Simulation summary

At the GGA-PBEsol level, InGa3B2N6 (P3m1, trigonal) shows an electron effective mass m* of 0.31 m0.

At the PBE+rVV10L level, PbSiN2 (P3m1, trigonal) (biaxial ε∥ = +0.5%, (0001) plane) (remark: doubtful) shows an electron effective mass m* of 0.59 m0.

At the GGA-PBE level, LaSc2S4Br (P4/mmm, tetragonal) shows an electron effective mass m* of 0.73 m0.

In experiments on CuCl (F-43m), the electron mass is 0.43 m_e (experimental value from a literature table). At the GGA-PBEsol level, zinc-blende CuCl (F-43m) shows an electron effective mass m* of 0.20 m0.

At the PBE+D3(BJ) level, a 2D sheet of CdInAlO4 (remark: doubtful: the gap is so narrow that the bands may be inverted) shows an electron effective mass m* of 0.20 m0.

At the MS2 level, Cs3LaBr6 (Fm-3m, cubic) (fixed Cs3YBr6 cell) shows an electron effective mass m* of 0.44 m0.

According to GGA-PBE, Cu2InGaO4 (P-3m1, trigonal) (uniaxially strained by +2% along [0001], zero transverse strain) (remark: doubtful: the gap is so narrow that the bands may be inverted) has an electron effective mass m* of 0.43 m0.

At the GGA-PBEsol level, titanium orthosilicate (TiSiO4) (I4_1md, tetragonal) shows an electron effective mass m* of 1.88 m0.

According to GGA-PBE, Ga5InN6 (P3m1, trigonal) ((0001)-plane biaxial strain: +1%, cell clamped out of plane) has an electron effective mass m* of 0.11 m0.

According to r²SCAN+D3(BJ), α-zirconium nitride bromide ((001)-plane biaxial strain: +1.6%, cell clamped out of plane) (remark: doubtful) has an electron effective mass m* of 0.47 m0.

According to GGA-PBEsol, InGaScAlO6 (Cm) (+0.75% biaxial strain in the (001) plane) has an electron effective mass m* of 0.32 m0.

At the rev-vdW-DF2 level, BaCdAsF (P4/nmm, tetragonal) (uniaxially strained by +3% along [001], zero transverse strain) shows an electron effective mass m* of 0.18 m0.

According to r²SCAN, cubic perovskite caesium cadmium fluoride (Pm-3m, cubic) (biaxial ε∥ = -2.4%, (001) plane) has an electron effective mass m* of 0.42 m0.

According to vdW-DF, BaPbHf2O6 (P4/mmm) (-0.8% biaxial strain in the (001) plane) has an electron effective mass m* of 0.67 m0.

In experiments on unstrained TiO2 (anatase, I41/amd), the electron mass is 1 m_e (smallest effective mass, slightly oxygen-deficient). According to LDA, TiO2(B) (C2/m) (+3% biaxial strain in the (001) plane) (remark: doubtful) has an electron effective mass m* of 2.78 m0.

At the GGA-PBE level, Y2Sc2InN5 (R3m, rhombohedral) shows an electron effective mass m* of 0.34 m0.

According to GGA-PBEsol, Cu2PbGeS4 (I-4, tetragonal) (biaxial ε∥ = -2.4%, (001) plane) has an electron effective mass m* of 0.42 m0.

According to PBE+D3(BJ), InAl3P2As2 (Pm) (+1.6% biaxial strain in the (001) plane) has an electron effective mass m* of 0.33 m0.

At the rev-vdW-DF2 level, InGaS3 (C2/m, monoclinic) ((001)-plane biaxial strain: +1%, cell clamped out of plane) shows an electron effective mass m* of 0.11 m0.

As measured, SiC (P63mc) has an electron mass of 0.4 m_e (4H, per valley with 3 valleys, used for Richardson constant on (0001)). According to GFN1-xTB (tight binding), 4H-carborundum has an electron effective mass m* of 0.54 m0.

According to GGA-PBE, Sr2AlNbO6 (P4/mmm) (+1.5% uniaxial strain along [100]) has an electron effective mass m* of 0.41 m0.

According to PBE+D3(BJ), ordered InSe0.75S0.25 (P3m1, trigonal) (uniaxial strain ε = +0.5% along [1-100]) has an electron effective mass m* of 0.08 m0.

At the r²SCAN level, CsCu2Br3 (Cmcm, orthorhombic) (uniaxial strain ε = +1% along [010]) shows an electron effective mass m* of 0.36 m0.

According to GGA-PBEsol, AlBP2 (P3m1) (-1% biaxial strain in the (0001) plane) (remark: doubtful: the gap is so narrow that the bands may be inverted) has an electron effective mass m* of 0.41 m0.